First-principles data

SCAN run on NaAsF4 in R-3m, on the lattice of NaSbF4 finished: calculated band gap = 3.99 eV
HSE06 hybrid DFT run on MoV2WO10 in P-4, +2% uniaxial strain along [100], other dimensions held finished: calculated band gap = 2.64 eV
r2SCAN meta-GGA run on HfGeO4 in Cmmm finished: calculated band gap = 2.26 eV
GW (G0W0@PBE) run on HfSiO4 (hafnium silicate) in I-4m2, +0.75% biaxial strain in the (001) plane finished: calculated band gap = 6.27 eV; vs measured: unstrained HfSiO4 (amorphous): band gap = 6.0 eV
HSE06@PBE run on ordered Cd0.5Zn0.5Se in P3m1, +3% shear strain between [1-100] and [0001] finished: calculated band gap = 1.60 eV; vs measured: unstrained Cd0.5Zn0.5Se (alloy, F-43m): band gap = 2.1 eV (experimental value quoted from Adachi's 2009 compilation)
DFT (PBE) run on WTiYbO6 in P4mm, on the lattice of YbSnWO6 finished: calculated band gap = 0.00 eV
HSE06@PBE run on wurtzite zinc oxide in P63mc, +1.5% biaxial strain in the (0001) plane finished: calculated band gap = 2.44 eV; vs measured: unstrained ZnO (P63mc): band gap = 3.37 eV (300 K)
DFT (PBE) run on Sc4RuZnGa2 in R-3m, -2.25% uniaxial strain along [0001] finished: calculated band gap = 0.00 eV
DFT (PBEsol) run on NaCl-type mercury sulfide finished: calculated band gap = 0.00 eV; vs measured: HgS (hexagonal, P3121): band gap = 2.0 eV (300 K)
DFT (PBE) run on zinc-blende aluminum nitride, +0.8% biaxial strain in the (110) plane finished: calculated band gap = 3.23 eV; vs measured: unstrained AlN (zincblende, F-43m): band gap = 5.34 eV
r²SCAN+D3(BJ) run on Na3Cl2Br in I4/mmm, +1% biaxial strain in the (110) plane finished: calculated band gap = 5.45 eV
WC run on TaPb2ScO6 in Amm2 finished: calculated band gap = 2.77 eV
GLLB-SC run on Si2GeO6 in C222, +2% biaxial strain in the (001) plane, other dimensions held finished: calculated band gap = 7.79 eV
LDA+U run on Li6HgO4 in P42/nmc finished: calculated band gap = 1.83 eV
GW (G0W0@PBEsol) run on orthorhombic tridymite (SiO2) in C2221 finished: calculated band gap = 8.77 eV; vs measured: SiO2 (quartz, P3121): band gap = 9.0 eV (approximate)
PBE+D3(BJ) run on Na3BiSe3 in P213, at 1 GPa finished: calculated band gap = 1.80 eV
SCAN run on Al9NbW2 in P-1 finished: calculated band gap = 0.00 eV
HSEsol run on TiSi3C4 in P3m1 finished: calculated band gap = 1.80 eV
DFT (PBE) run on K4ZnP2 in R-3m, -0.5% biaxial strain in the (0001) plane finished: calculated band gap = 1.04 eV
SCAN run on Bi2Sb2Se3Te3 in C2/m finished: calculated band gap = 0.00 eV
DFT-LDA run on TiZrCaSrO6 in P-42c, +2% uniaxial strain along [001] finished: calculated band gap = 2.81 eV
PBE0@PBE run on ZnCaSi2O6 clinopyroxene, +2.25% shear strain between [100] and [010] finished: calculated band gap = 7.13 eV
DFT-LDA run on ordered GaP0.75As0.25 in P-4m2, -2.4% biaxial strain in the (001) plane, other dimensions held finished: calculated band gap = 1.02 eV; vs measured: GaP0.75As0.25 (alloy, F-43m): band gap = 2.12 eV (300 K, indirect, single-crystal epitaxial film, optical measurement)
DFT (PBE) run on GeSSe, 2D form, +1% biaxial strain in its plane finished: calculated band gap = 0.20 eV
r2SCAN meta-GGA run on ordered ZrS0.25Se1.75, 2D form finished: calculated band gap = 0.83 eV
GW (G0W0@PBE) run on PbSi2C3 in P3m1, at 3 GPa finished: calculated band gap = 1.00 eV
LAK run on BiSbSeTe2 in C2/m, C2/m order with 56% unlike pairs finished: calculated band gap = 0.25 eV
rev-vdW-DF2 run on Al4CuPt in P4/mmm, at 6 GPa finished: calculated band gap = 0.00 eV
DFT-LDA run on rock-salt sodium iodide, at 2 GPa finished: calculated band gap = 3.89 eV; vs measured: NaI (Fm-3m) at ambient pressure: band gap = 5.86 eV
DFT (PBEsol) run on ZrO2 in Pnma finished: calculated band gap = 4.18 eV; vs measured: ZrO2 (phase not stated): band gap = 5.8 eV
GW (G0W0@LDA) run on zinc-blende InP in F-43m, +1% biaxial strain in the (001) plane finished: calculated band gap = 1.16 eV; vs measured: unstrained InP (F-43m): band gap = 1.35 eV (300 K)
PBE0 run on Sr2MgWO6 (strontium magnesium tungstate) in P4/mcc finished: calculated band gap = 3.40 eV; vs measured: Sr2MgWO6 (phase not stated): optical gap = 3.6 eV (absorption onset, approximate)